Simulation summary

Task: estimate the vdW-DF-C09 result for Zr$_2$Ga [P6$_3$/mmc].
Answer: mean atomic volume 19 Å³/atom
In the lab, Zr2Ga (I4/mcm) shows a volume of 20.39 Å³/atom (diffraction).